With PBEsol, we obtain for cubic SnAg [Pm-3m] (remark: doubtful) a mean Fermi velocity ⟨v_F⟩ of 12.13 10⁵ m/s.
In the lab, ZnS (sphalerite, F-43m) shows a band gap of 3.6 eV (at Γ). With WC, we obtain for 15R-zinc sulphide [R3m] a calculated energy gap of 2.27 eV.
With rigid-ion Morse (force field), we obtain for monoclinic ZnMgO2 [Cm] (-1.5% axial strain in the [100] direction) a volume per atom of 11.8 Å^3/atom.
Calculations on cubic calcium titanium oxide [Pm-3m] with PBEsol yield a conduction-band effective mass of 0.53 m0.
With PBE, we obtain for orthorhombic Ni2GeSi [Pmc2_1] an a of 3.414 Å, a unit-cell parameter b of 5.747 Å, a c-axis lattice parameter of 5.295 Å, a density ρ of 6.972 g cm⁻³, an average nearest-neighbour interatomic distance of 2.319 Å and a min. Si–1NN distance of 2.291 Å.
With rVV10, we obtain for orthorhombic Ge2SSe [Pmn2_1] (pressure: 3 GPa) a longest S bond length in the first coordination shell of 2.505 Å and a volumetric change of -7.870 %.
With revPBE, we obtain for β-quartz GeO2 [P6222] a conduction-band effective mass of 0.50 m0.
With PBEsol, we obtain for cubic CdLi2Ge [Fm-3m] a heat of formation of -0.27 eV per atom.
With PBEsol, we obtain for cubic Laves phase Al2Lu an electronic density of states near the Fermi level (within about 0.2 eV) of 0.589 states/eV per atom.
In experiments on WS2 (R3m) at ambient pressure, the volume is 17.74 Å³/atom (diffraction). Calculations on 1T-tungsten disulphide (pressure: 0.5 GPa) with rev-vdW-DF2 yield a volume per atom of 17.7 Å^3/atom.
With PBE+D3(BJ), we obtain for trigonal Zn2HgCdS4 [P3m1] a hole conductivity effective mass (directional harmonic mean) of 0.319 m0.
Calculations on orthorhombic Sn2Cd3Pt3 [Pmm2] (+3% biaxial strain in (001), no Poisson relaxation) with PBE yield an average nearest-neighbour interatomic distance of 2.773 Å, a min. Pt–1NN distance of 2.655 Å and a longest Pt bond length in the first coordination shell of 3.222 Å.
Calculations on cubic Zr2NdNaO6 [Fm-3m] (pressure: 10 GPa) with PBE yield a magnetization M of 0.30 μB/atom.
Calculations on tetragonal ZrHf4N5 [I4/mmm] (under biaxial strain of +1% in the (001) plane) with PBEsol yield an electronic density of states near the Fermi level (within about 0.2 eV) of 0.313 states/eV per atom, a strain energy per atom of 4.396 meV atom⁻¹ and an average in-plane normal stress (+ tensile, − compressive) of 6.331 GPa.
Calculations on orthorhombic niobium(V) oxide [Pmmn] (+1% axial strain in the [001] direction) with PBEsol (remark: doubtful) yield a longest Nb bond length in the first coordination shell of 2.213 Å.
Calculations on tetragonal silicon dioxide [I4_1/amd] with non-SCC DFTB (tight binding) yield a ΔE relative to Pccn of 299.5 meV atom⁻¹.
Calculations on monoclinic ReVLi4O6 [C2/c] with PBE+U yield a heat of formation of -2.27 eV per atom.
With PBEsol, we obtain for rutile titania [P4_2/mnm] (remark: doubtful) a minimum optical phonon frequency ω_min at the Γ point (imaginary modes negative) of 66.23 1/cm.
Calculations on rhombohedral WTiN2 [R-3m] (pressure: 8 GPa) with PBEsol yield a calculated energy gap of 0.00 eV.
With GFN1-xTB (tight binding), we obtain for CuPt-ordered Ga2PAs [R3m] (remark: without LO-TO splitting) a highest phonon wavenumber at q = 0 (without LO–TO splitting) of 303 1/cm.
Calculations on trigonal Zn2HgS2Se [P3m1] with TASK yield a calculated min. direct gap of 0.683 eV.
When CaB6 (Pm-3m) is measured, the volume is 10.21 Å³/atom (diffraction). With PBEsol, we obtain for cubic calcium hexaboride [Pm-3m] a volume per atom of 10.1 Å^3/atom.
Calculations on hexagonal CoTiSi [P-62m] (under biaxial strain of +0.5% in the (0001) plane) with SevenNet-0 (machine-learned potential) yield a minimum optical phonon frequency ω_min at the Γ point (imaginary modes negative) of 104.6 1/cm.
In the lab, Ca2CuO2Cl2 (I4/mmm) shows a volume of 15.99 Å³/atom (diffraction). With PBE+D3(BJ), we obtain for tetragonal calcium copper oxychloride [I4/mmm] a volume per atom of 15.9 Å^3/atom.
Calculations on trigonal GaInSc2S6 [P-3m1] with AM05 (remark: without LO-TO splitting) yield a highest phonon wavenumber at q = 0 (without LO–TO splitting) of 425 1/cm.
With PBEsol, we obtain for trigonal AlScN2 [P3m1] (pressure: 5 GPa) a Hill shear modulus of 55.46 GPa, a polycrystalline Young's modulus (Hill) of 150.3 GPa, a c11 of 290.5 GPa, a c12 of 152.8 GPa and a c13 of 157.3 GPa.
In experiments on CuSbS2 (Pnma), the volume is 20.70 Å³/atom (diffraction). With PET-OMAD-S (machine-learned potential), we obtain for orthorhombic copper antimony disulfide [Amm2] a volume per atom of 18.4 Å^3/atom.
With WC, we obtain for MnGeS2 [C2/m] (-1.5% biaxial strain in the (001) plane) a magnetization M of 0.00 μB/atom.
Calculations on rhombohedral Ir2MnSr7O12 [R32] with PBE+U yield a volume per atom of 14.7 Å^3/atom.
Calculations on an isolated sheet of CdGeCl6 with PBE yield a minimum optical phonon frequency ω_min at the Γ point (imaginary modes negative) of 49.15 1/cm.
Calculations on 3C-SiC [F-43m] (-0.5% uniaxial strain along [001]) with SCAN yield a minimum optical phonon frequency ω_min at the Γ point (imaginary modes negative) of 790.7 1/cm.
Calculations on cubic NbLi3S4 [P-43m] with MACE-MPA-0 (machine-learned potential) yield a longitudinal sound velocity v_l (polycrystalline) of 3.958 km s⁻¹, a S-wave velocity of the polycrystalline material of 2.270 km s⁻¹ and a Debye temperature Θ_D from the average sound velocity of 244.2 K.